Calculated properties

HfZr<sub>3</sub>Pb<sub>2</sub>As<sub>2</sub> (P3m1) / SevenNet-0 (machine-learned potential) / elastic constant C44 52.66 GPa / Poisson's ratio (Hill average) 0.384
L12 ZrIr<sub>3</sub>, P = 2 GPa / SCAN / volume 14.9 Å³/atom [experiment: ZrIr3 (Pm-3m) at ambient pressure: volume 15.29 Å³/atom (diffraction)]
CoNiSi<sub>2</sub> (Pmc2<sub>1</sub>) / WC / density of states within about 0.2 eV of the Fermi level 0.336 states/eV per atom
Au<sub>6</sub>Cu<sub>2</sub>Zn (Fmmm) / r2SCAN meta-GGA / density of states within about 0.2 eV of the Fermi level 0.292 states/eV per atom
C<sub>28</sub>H<sub>12</sub>F<sub>4</sub>N<sub>4</sub>O<sub>2</sub>S<sub>2</sub> (P-1) / PET-MAD-S 1.6+D3(BJ) (machine-learned potential) / volume 11.3 Å³/atom [experiment: volume 11.58 Å³/atom (298 K, diffraction)]
Sn<sub>7</sub>SiC<sub>4</sub> (P3m1) / DFT (PBEsol) / density of states within about 0.4 eV of the Fermi level 0.309 states/eV per atom
ErOs<sub>2</sub> (Fd-3m) / r2SCAN meta-GGA / density of states within about 0.2 eV of the Fermi level 0.922 states/eV per atom / spin polarisation near the Fermi level 10.86 % / largest spin moment on one atom 2.889 μB
CuAgAl<sub>2</sub>Te<sub>4</sub> (Aem2) / r2SCAN meta-GGA / density 5.241 g/cm³ / mean distance to the nearest neighbour 2.604 Å / lattice constant a 8.709 Å / lattice constant b 8.676 Å / lattice constant c 12.34 Å
HfTi3CrC5 (R3m), -2.25% biaxial strain in the (0001) plane / SCAN+rVV10 / volume 9.8 Å³/atom
LaNiO<sub>3</sub> (R-3c) / DFT (PBEsol) (remark: doubtful: the average over energy may be far from the value at the Fermi level itself, and can even change the other way) / density of states within about 0.2 eV of the Fermi level 0.390 states/eV per atom
Sc5PdGa4 (P4/mmm) / PET-OMat-S (machine-learned potential) / elastic constant C44 61.05 GPa / Poisson's ratio (Hill average) 0.323 / longitudinal speed of sound in a polycrystal 4.834 km/s / transverse speed of sound in a polycrystal 2.474 km/s / elastic Debye temperature 310.2 K
chalcopyrite LiInSe<sub>2</sub> / r2SCAN meta-GGA / volume 26.3 Å³/atom